{"compound": "3R-NbSe2", "space_group": "R3m", "system": "sheet, 4-layer-thick film", "method": "PBE+D3(BJ)", "cleavage energy [J/m²]": 0.6}
{"compound": "VAu4", "space_group": "I4/m", "system": "(110)-oriented surface, 9.2-Å-thick slab", "method": "DFT-PBE", "surface energy per unit area [J/m²]": 1.0}
{"compound": "GeAsSe", "system": "sheet", "method": "DFT-PBEsol", "calculated max. energy gap near EF [eV]": 1.893, "calculated HOMO-LUMO energy gap ΔEHL [eV]": 1.893}
{"compound": "zinc-blende CdS", "space_group": "F-43m", "expt.": "CdS (P63mc): Poisson's ratio 0.364 (isotropic average of measured elastic constants); CdS (hexagonal, P63mc): shear modulus 15 GPa (polycrystal, 293 K), Young's modulus 42 GPa (293 K, polycrystal average from single-crystal data)", "method": "CHGNet 0.3.0+D3(BJ) (machine-learned potential)", "GH [GPa]": 19.93, "polycrystalline Young's modulus (Hill) [GPa]": 53.81, "elastic constant C11 [GPa]": 80.47, "elastic constant C12 [GPa]": 49.48, "elastic constant C44 [GPa]": 23.58, "νH": 0.350}
{"compound": "Na5LiF6", "space_group": "P-3m1", "system": "point defect v_Na× (site 3 of 3), pure-element reservoirs, 36-atom supercell", "method": "DFT-PBE", "E_form [eV]": 5.9}
{"compound": "AgP2", "space_group": "P2_1/c", "system": "(001)-oriented surface, 10.7-Å-thick slab", "method": "DFT-PBEsol", "VBM depth below vacuum [eV]": 5.2}
{"compound": "Al3P2As", "space_group": "P3m1", "system": "point defect v_As×, 24-atom supercell", "method": "DFT-r2SCAN", "average outward breathing displacement of the defect's nearest neighbours [Å]": -0.179, "largest atomic shift in the host crystal [Å]": 0.269}
{"compound": "In2AlP2As", "space_group": "P3m1", "method": "PET-OMAD-S+D3(BJ) (machine-learned potential)", "formation energy [eV atom⁻¹]": -0.2}
{"compound": "In3GaTe4", "space_group": "I422", "method": "DFT-PBE", "ρ_calc [g cm⁻³]": 5.994, "⟨dNN⟩ [Å]": 3.031, "unit-cell parameter a [Å]": 8.452, "c lattice constant [Å]": 7.172, "mean interatomic distance between indium and its 4 nearest neighbouring atoms [Å]": 3.090, "mean interatomic distance between gallium and its 4 nearest neighbouring atoms [Å]": 3.569}
{"compound": "BaPb3", "space_group": "R-3m", "expt.": "formation enthalpy -42 kcal/mol (298 K)", "method": "DFT-PBE", "remark": "doubtful: it includes the strain energy of another functional's geometry", "formation energy [eV atom⁻¹]": -0.3}
{"compound": "MgZn3O4", "space_group": "P3m1", "system": "point defect v_O× (site 1 of 4), 32-atom supercell", "expt.": "Mg0.25Zn0.75O (alloy, wurtzite, P63mc): band gap 3.8 eV (film, 300 K, optical absorption)", "method": "HSE06@PBE", "calculated max. energy gap near EF [eV]": 2.664, "calculated HOMO-LUMO energy gap ΔEHL [eV]": 2.664}
{"compound": "rutile SnO2", "expt.": "formation enthalpy -580 kJ/mol (rutile)", "method": "rSCAN", "remark": "doubtful: it includes the strain energy of another functional's geometry", "formation energy [eV atom⁻¹]": -2.0}
{"compound": "ZrSiO4", "space_group": "F-43m", "system": "(110)-oriented surface, 11.7-Å-thick slab", "method": "PBE+D2", "electron affinity (EA) [eV]": 4.5}
{"compound": "CoPtSi4", "space_group": "R-3m", "system": "(11-20)-oriented surface, 3.9-Å-thick slab", "method": "DFT-PBE", "density of states within about 0.2 eV of the Fermi energy [states/eV per atom]": 0.432}
{"compound": "calcite-type VBO3", "system": "point defect Ti_V, site fraction 1/8", "method": "DFT-PBEsol", "energy of substitution [eV]": -1.7}
{"compound": "MnNiAl2", "space_group": "P4/mmm", "method": "DFT (LDA)", "unit-cell parameter a [Å]": 2.768, "c lattice constant [Å]": 6.142, "ρ_calc [g cm⁻³]": 5.913, "⟨dNN⟩ [Å]": 2.470, "shortest interatomic distance d_min [Å]": 2.451}
{"compound": "HfZr5Si2O16", "space_group": "I-4m2", "method": "DFT-PBEsol", "calculated band-gap energy [eV]": 3.9}
{"compound": "CsCl-type CsH", "expt.": "a = 3.82 Å (powder, 100 K)", "method": "DFT-PBE", "unit-cell parameter a [Å]": 3.850}
{"compound": "SnSi2Ge3", "space_group": "P3m1", "system": "point defect Sb_Ge (next to 3 Si and 1 Sn), dopant: Sb, 16.7%", "method": "AM05+SOC", "density of states within about 0.4 eV of the Fermi energy [states/eV per atom]": 0.283}
{"compound": "InGaN2", "space_group": "P3m1", "system": "(11-20)-oriented surface, 8.3-Å-thick slab", "method": "DFT-PBEsol", "VBM depth below vacuum [eV]": 5.4}
{"compound": "PtPdF8", "space_group": "C2", "system": "(100) surface, 6.7 Å film", "method": "DFT-PBE", "VBM depth below vacuum [eV]": 8.6}
{"compound": "MgZnSiGeO6", "space_group": "R3", "method": "DFT-r2SCAN", "calculated max. energy gap near EF [eV]": 4.479, "calculated HOMO-LUMO energy gap ΔEHL [eV]": 4.479}
{"compound": "CsHClF", "space_group": "Ima2", "system": "(010)-oriented surface, 6.9-Å-thick slab", "method": "DFT (LDA)", "remark": "doubtful: it includes the strain energy of another functional's geometry", "surface energy per unit area [J/m²]": 0.2}
{"compound": "Cu2Al3", "system": "(010) film, ≈9-Å-thick layer, film plane {331} in the underlying cubic frame, outermost Al exchanged for Sn", "method": "DFT-PBEsol", "vacuum work function [eV]": 4.2}
{"compound": "zinc-blende InSb", "space_group": "F-43m", "system": "(110) surface, 7.0 Å film", "expt.": "ionisation energy 4.77 eV (single crystal, (110) face, 300 K, p-type, 5e14 cm-3, photoelectric emission)", "method": "DFT-PBE", "VBM depth below vacuum [eV]": 4.6}
{"compound": "RuNiAl2", "space_group": "P4/mmm", "method": "DFT-PBEsol", "remark": "without LO-TO splitting", "ω_max(Γ) [cm⁻¹]": 386}
{"compound": "Pb5S3SeTe", "space_group": "R3m", "system": "(11-20)-oriented surface, 6.4-Å-thick slab", "method": "PW91", "electron affinity (EA) [eV]": 3.8}
{"compound": "rock-salt ThAs", "method": "DFT-r2SCAN", "density of states within about 0.4 eV of the Fermi energy [states/eV per atom]": 0.553}
{"compound": "Pb4C3Ge", "space_group": "P3m1", "method": "PW91", "density of states within about 0.2 eV of the Fermi energy [states/eV per atom]": 0.291}
{"compound": "SnGe2", "space_group": "P3m1", "method": "DFT-r2SCAN", "remark": "doubtful", "density of states within about 0.4 eV of the Fermi energy [states/eV per atom]": 0.058}
{"compound": "Zn3O2S", "space_group": "Imm2", "system": "(100) surface, 5.2 Å film", "method": "DFT-PBE", "surface energy per unit area [J/m²]": 0.6}
{"compound": "α-Zr", "space_group": "P63/mmc", "system": "(0001) surface, 7.8 Å film", "method": "DFT-PBE", "density of states within about 0.2 eV of the Fermi energy [states/eV per atom]": 1.762}